DFT results

When undoped Ga2S3 (monoclinic, Cc) is measured, the band gap is 3.05 eV (single crystal, 300 K, thermoreflectance).
Task: estimate the B3LYP result for Na incorporated on the Ga sublattice (Na_Ga) (site 2 of 2) in hexagonal Ga2S3 (space group P61, #169) (substituted fraction x = 1/12).
Answer: computed largest energy gap near the Fermi level 2.795 eV and computed HOMO-LUMO energy gap ΔEHL 2.795 eV

Experimentally, BaO3Zr (Pm-3m) has a band gap of 5.02 eV (powder, diffuse reflectance).
Task: estimate the HSE06 result for cubic BaO3Zr.
Answer: computed largest energy gap near the Fermi level 4.716 eV and computed HOMO-LUMO energy gap ΔEHL 4.716 eV

Task: estimate the HSE06 result for N2OSi2 (space group Cmc21, #36).
Answer: computed largest energy gap near the Fermi level 6.574 eV and computed HOMO-LUMO energy gap ΔEHL 6.574 eV

Measurements on O4TaY (P2/c) find an optical gap of 5.1 eV (at an unstated temperature, from absorption and luminescence, on a powder).
Task: estimate the HSE06 result for Mo incorporated on the Ta sublattice (Mo_Ta) in M'-type O4TaY (substituted fraction x = 1/4) (remark: doubtful).
Answer: computed largest energy gap near the Fermi level 2.074 eV

Task: estimate the B1WC result for Mg incorporated on the Si sublattice (Mg_Si) in CN4Si2 (space group Pc, #7) (substituted fraction x = 1/8).
Answer: computed largest energy gap near the Fermi level 4.780 eV, computed HOMO-LUMO energy gap ΔEHL 0.534 eV, total spin magnetic moment of the cell 2 Bohr magnetons and highest spin magnetic moment among all atomic sites 0.325 Bohr magnetons

Task: estimate the HSE06 result for C substituting for P (8-fold site) in Sr3Cd2P4 (space group C2/m) (1 in 16).
Answer: computed largest energy gap near the Fermi level 0.289 eV, computed HOMO-LUMO energy gap ΔEHL 0.289 eV, total spin magnetic moment of the cell 1 Bohr magnetons and highest spin magnetic moment among all atomic sites 0.276 Bohr magnetons

Q: What does mTASK give for Cs2PdSb2 (space group C2/c, #15)?
A: The computed largest energy gap near the Fermi level is 1.458 eV and the computed HOMO-LUMO energy gap ΔEHL is 1.458 eV.

Q: What does r2SCAN+D3(BJ) give for Hg incorporated on the Au sublattice (Hg_Au) (next to 2 Br) in Au4Br3F (space group Cmm2, #35) (substituted fraction x = 1/16)?
A: The computed largest energy gap near the Fermi level is 0.882 eV and the computed HOMO-LUMO energy gap ΔEHL is 0.000 eV.

In experiments on GaInO3 (β-Ga2O3 type, C2/m), the band gap is 3.3 eV (approximate).
Task: estimate the HSE06 result for GaInO3 II.
Answer: computed largest energy gap near the Fermi level 3.305 eV and computed HOMO-LUMO energy gap ΔEHL 3.305 eV

When undoped CdS (zincblende, F-43m) is measured, the band gap is 2.4 eV (300 K, direct).
Q: What does DSH give for Sr incorporated on the Cd sublattice (Sr_Cd) in zinc-blende CdS (space group F-43m, #216) (substituted fraction x = 1/16)?
A: The computed largest energy gap near the Fermi level is 2.804 eV and the computed HOMO-LUMO energy gap ΔEHL is 2.804 eV.

Task: estimate the revM06 result for Ti incorporated on the Ga sublattice (Ti_Ga) (site 1 of 3) in AlAs8Ga7 (space group Fmm2, #42) (substituted fraction x = 1/21).
Answer: computed largest energy gap near the Fermi level 3.304 eV, computed HOMO-LUMO energy gap ΔEHL 3.304 eV, total spin magnetic moment of the cell 1 Bohr magnetons and highest spin magnetic moment among all atomic sites 0.930 Bohr magnetons

Q: What does DD-r2SCANH give for Na incorporated on the Rb sublattice (Na_Rb) in Bi3Mg4Rb (space group P4/mmm, #123) (substituted fraction x = 1/4)?
A: The computed largest energy gap near the Fermi level is 1.038 eV and the computed HOMO-LUMO energy gap ΔEHL is 1.038 eV.

Task: estimate the optPBE-vdW result for Ga incorporated on the Ge sublattice (Ga_Ge) in GeN2OTi (space group Cc, #9) (substituted fraction x = 1/6) (remark: doubtful: the moment doesn't fit the electron count, so bands are partly filled on this k-mesh).
Answer: computed largest energy gap near the Fermi level 2.569 eV and computed HOMO-LUMO energy gap ΔEHL 0.000 eV

Task: estimate the PBEsol result for a neutral Ag-site vacancy (V_Ag) in AgS2Y (space group Pnma, #62) (supercell of 32 atoms).
Answer: computed largest energy gap near the Fermi level 2.207 eV and computed HOMO-LUMO energy gap ΔEHL 0.000 eV

Q: What does r²SCAN give for Ga8P7As (space group P1)?
A: The computed largest energy gap near the Fermi level is 1.773 eV and the computed HOMO-LUMO energy gap ΔEHL is 1.773 eV.

Task: estimate the HSE06 result for a neutral O-site vacancy (V_O) (next to 4 Cd and 1 Sn) in Cd4HfO8Sn (space group P2/m, #10) (supercell of 28 atoms).
Answer: computed largest energy gap near the Fermi level 1.231 eV and computed HOMO-LUMO energy gap ΔEHL 1.231 eV

Q: What does LDA give for ZnIn2MnO6 (space group R3)?
A: The computed largest energy gap near the Fermi level is 1.683 eV and the computed HOMO-LUMO energy gap ΔEHL is 1.683 eV.

Task: estimate the HSE06 result for a neutral Se-site vacancy (V_Se) in Mn3Rb2Se4 (space group Ibam, #72) (supercell of 36 atoms) (remark: not the ground state).
Answer: computed largest energy gap near the Fermi level 1.632 eV, computed HOMO-LUMO energy gap ΔEHL 1.632 eV, total spin magnetic moment of the cell 60 Bohr magnetons and highest spin magnetic moment among all atomic sites 4.538 Bohr magnetons

Task: estimate the HSE06 result for Mg substituting for Zn in Hg2Zn2Se3Te (space group P-4m2) (1 in 8).
Answer: computed largest energy gap near the Fermi level 0.610 eV and computed HOMO-LUMO energy gap ΔEHL 0.610 eV

Task: estimate the HSE06 result for AsB4P2Sb (space group P-4m2, #115).
Answer: computed largest energy gap near the Fermi level 1.366 eV and computed HOMO-LUMO energy gap ΔEHL 1.366 eV

Task: estimate the HSE06 result for Se incorporated on the Te sublattice (Se_Te) (site 3 of 4) in Mo3Te8V (space group P-6m2, #187) (substituted fraction x = 1/24).
Answer: computed largest energy gap near the Fermi level 0.456 eV, computed HOMO-LUMO energy gap ΔEHL 0.456 eV, total spin magnetic moment of the cell 3 Bohr magnetons and highest spin magnetic moment among all atomic sites 1.482 Bohr magnetons

In the lab, Bi2O6Sr (P-31m) shows an optical gap of 2.0 eV (diffuse reflectance).
Q: What does HSE06 give for Bi2O6Sr (space group P-31m, #162)?
A: The computed largest energy gap near the Fermi level is 2.921 eV and the computed HOMO-LUMO energy gap ΔEHL is 2.921 eV.

Q: What does HSE06 give for a neutral O-site vacancy (V_O) (site 1 of 4) in Cd3O12Sn3W (space group R3, #146) (supercell of 38 atoms)?
A: The computed largest energy gap near the Fermi level is 2.458 eV and the computed HOMO-LUMO energy gap ΔEHL is 2.458 eV.

Task: estimate the HSE06 result for a neutral O-site vacancy (V_O) (site 2 of 3) in BaO4U (space group Pbcm, #57) (supercell of 24 atoms) (remark: doubtful).
Answer: computed largest energy gap near the Fermi level 1.540 eV

Task: estimate the HSE06 result for CdZn3STe3 (space group Pm).
Answer: computed largest energy gap near the Fermi level 1.704 eV and computed HOMO-LUMO energy gap ΔEHL 1.704 eV

Measurements on undoped LaF3 (P-3c1) find a band gap of 11.2 eV (at an unstated temperature).
Task: estimate the PBEsol result for Br substituting for F (next to 8 F and 4 La) in LaF3 (space group P-3c1) (1 in 18).
Answer: computed largest energy gap near the Fermi level 4.713 eV and computed HOMO-LUMO energy gap ΔEHL 4.713 eV

Task: estimate the r²SCAN result for Hf incorporated on the Sb sublattice (Hf_Sb) in Ag3SbTe4 (space group Pmn21, #31) (substituted fraction x = 1/4).
Answer: computed largest energy gap near the Fermi level 0.972 eV and computed HOMO-LUMO energy gap ΔEHL 0.000 eV

Task: estimate the RS-DDH result for neutral interstitial H (H_i) in F6MnRa2 (space group P-3m1, #164) (supercell of 27 atoms).
Answer: computed largest energy gap near the Fermi level 6.053 eV, computed HOMO-LUMO energy gap ΔEHL 6.053 eV, total spin magnetic moment of the cell 16 Bohr magnetons and highest spin magnetic moment among all atomic sites 4.642 Bohr magnetons

Experimentally, undoped S2W (layer-type, P63/mmc) has a band gap of 1.35 eV.
Task: estimate the rev-vdW-DF2 result for Sn incorporated on the S sublattice (Sn_S) in 2H-S2W (substituted fraction x = 1/16).
Answer: computed largest energy gap near the Fermi level 0.362 eV and computed HOMO-LUMO energy gap ΔEHL 0.000 eV

Task: estimate the HISS result for a neutral Al-site vacancy (V_Al) in AlNbO5Sr (space group C2/c, #15) (supercell of 32 atoms) (remark: doubtful).
Answer: computed largest energy gap near the Fermi level 2.140 eV

Task: estimate the PBEsol+D3 result for a neutral Mg self-interstitial (Mg_i) in F5InMg (space group C2/c, #15) (supercell of 28 atoms).
Answer: computed largest energy gap near the Fermi level 2.401 eV and computed HOMO-LUMO energy gap ΔEHL 2.401 eV

Task: estimate the HSE06 result for Zr incorporated on the Gd sublattice (Zr_Gd) in GdRbTe4 (space group P4/nbm, #125) (substituted fraction x = 1/4).
Answer: computed largest energy gap near the Fermi level 0.204 eV and computed HOMO-LUMO energy gap ΔEHL 0.000 eV